Calculated properties

At the r²SCAN level, V₂SnSrO₈ (#164) (-1.5% biaxial strain in the (11-20) plane) shows a V/N of 15.1 Å^3/atom.
At the GGA-PBEsol level, Al₂Au₂Se₃S (#1) shows a V/N of 20.7 Å^3/atom.
According to HSE, Co₄ZrMg (#216) has a V/N of 14.3 Å^3/atom.
According to HISS, PtMnF₆ (#148) has a V/N of 14.3 Å^3/atom. When it is measured, the volume is 13.30 Å³/atom (diffraction).
According to GGA-PBEsol, PtIrSi (#216) has a V/N of 14.8 Å^3/atom.
According to PET-MAD-S 1.6 (machine-learned potential), Ga₂In₂As₃Sb (#38) has a V/N of 27.1 Å^3/atom.
According to optB88-vdW, AuPtBa₂ (#38) (at 1.5 GPa) has a V/N of 30.3 Å^3/atom.
According to HSE, Pt₇CuGe₂ (#8) has a V/N of 15.8 Å^3/atom.
At the r²SCAN level, GaFe₃ (#71) (+2% uniaxial strain along [010]) shows a V/N of 12.3 Å^3/atom. Experiment gives unstrained GaFe3 (Pm-3m) a volume of 12.45 Å³/atom (diffraction).
At the HSE level, AuAgSr₂O₄ (#12) (-0.5% biaxial strain in the (100) plane) shows a V/N of 15.6 Å^3/atom.
At the GGA-PBEsol level, PtTe5 (P2/m) shows a V/N of 28.2 Å^3/atom.
According to r²SCAN+D3(BJ), paraguanajuatite (dibismuth triselenide) (-1.5% uniaxial strain along [0001]) has a V/N of 28.7 Å^3/atom. Experimentally, unstrained Bi2Se3 (R-3m) has a volume of 28.38 Å³/atom (diffraction).
According to MS-B86bl, AlPd₃Ca₂ (#166) has a V/N of 19.1 Å^3/atom.
According to r²SCAN-L, InAgGeSe₄ (#82) (+1% uniaxial strain along [001]) has a V/N of 27.0 Å^3/atom.
At the r²SCAN+D3(BJ) level, PtTiS₂Se₂ (#164) shows a V/N of 20.3 Å^3/atom.
According to PET-OMAD-S (machine-learned potential), MgCu2Cd (Fm-3m) has a V/N of 15.1 Å^3/atom.
According to GGA-PBEsol, Al₂Ag₂La (#139) has a V/N of 20.9 Å^3/atom.
At the PBEsol+D3(BJ) level, Hg₅SeTe₄ (#44) shows a V/N of 33.1 Å^3/atom.
At the MACE-MPA-0 (machine-learned potential) level, PdErSb (#216) shows a V/N of 23.5 Å^3/atom.
At the HSE level, AgScSrSe₃ (#63) shows a V/N of 24.1 Å^3/atom.
At the SevenNet-l3i5 (machine-learned potential) level, InLi₅O₄ (#10) shows a V/N of 9.5 Å^3/atom.
At the r²SCAN level, NaVCl6 (R-3) (remark: doubtful: two programs disagree under PBEsol) shows a V/N of 26.8 Å^3/atom.
At the r²SCAN level, InCu₃Ag₂ (#189) shows a V/N of 15.1 Å^3/atom.
According to HSE, LaAlCl6 (Fm-3m) has a V/N of 33.0 Å^3/atom.
At the GGA-PBEsol level, V₅Ti (#164) shows a V/N of 13.5 Å^3/atom.
At the SOGGA level, CdLiCsSe₂ (#119) shows a V/N of 27.1 Å^3/atom.
According to SevenNet-l3i5 (machine-learned potential), Ni₂W₃ (#12) has a V/N of 14.0 Å^3/atom.
According to rVV10, 1T-HfSe2 (P-3m1) has a V/N of 25.8 Å^3/atom.
At the GFN1-xTB (tight binding) level, GaInP₂ (#115) (2 + 2 superlattice) shows a V/N of 24.1 Å^3/atom.
At the PET-OMat-S (machine-learned potential) level, InSeS (#14) shows a V/N of 27.4 Å^3/atom.
According to PET-MAD-S 1.6+D3(BJ) (machine-learned potential), strontium magnesium tetrafluoride (#88) has a V/N of 14.0 Å^3/atom. In the lab, SrMgF4 (P21) shows a volume of 13.31 Å³/atom (298 K, diffraction).
At the r²SCAN+rVV10 level, Pb₂SrSiCl₂ (#71) shows a V/N of 30.8 Å^3/atom.